DFT results

We ran r2SCAN+U on Mn₂F₅ (C2/m) and found that its ΔH_f is -2.8 eV atom⁻¹.

We ran HSEsol on alpha-BaZn₂As₂ and found that its ΔH_f is -0.8 eV atom⁻¹.

When Sb2C4O3 (P-3) is calculated with r2SCAN+rVV10, the ΔH_f is -0.7 eV atom⁻¹.

When PdHg (P4/mmm) is measured, the formation enthalpy is -11.3 kcal/mol. When potarite (PdHg) (P4/mmm) is calculated with DFT-r2SCAN, the ΔH_f is -0.2 eV atom⁻¹.

Experiment gives KI (Fm-3m) a formation enthalpy of -327.9 kJ/mol, or -1.699 eV/atom (compiled standard enthalpy). When KI (Cmcm) is calculated with DFT-PBE, the ΔH_f is -1.5 eV atom⁻¹.

We ran DFT-r2SCAN on CaEuNH (R3m) and found that its ΔH_f is -0.9 eV atom⁻¹.

When V(OH)F (Cc) is calculated with DFT-r2SCAN, the ΔH_f is -2.0 eV atom⁻¹.

We ran DFT-PBE on LaCuS₂ (P2₁/c) and found that its ΔH_f is -1.5 eV atom⁻¹.

We ran DFT-PBE on CsCaBr₂Cl (Imma) and found that its ΔH_f is -2.1 eV atom⁻¹.

When 3R-AgScO₂ is calculated with r2SCAN+rVV10, the ΔH_f is -2.5 eV atom⁻¹.

When C₅H₂N₃Cl (P1) is calculated with PBE+D3, the ΔH_f is 0.3 eV atom⁻¹.

We ran r2SCAN+rVV10 on CaMn₂N₂ (I4/mmm) and found that its ΔH_f is -0.7 eV atom⁻¹.

When Co2Ni2PdZn5 (P4/mmm) is calculated with DFT-r2SCAN, the ΔH_f is -0.2 eV atom⁻¹.

We ran r2SCAN+rVV10 on Na₂MnSe₂ (Ibam) and found that its ΔH_f is -1.2 eV atom⁻¹.

When NiMn2I2 (P-3m1) is calculated with r2SCAN+rVV10, the ΔH_f is -0.1 eV atom⁻¹.

We ran r2SCAN+U on Ba2MnRuO6 (I4/mmm) and found that its ΔH_f is -2.3 eV atom⁻¹.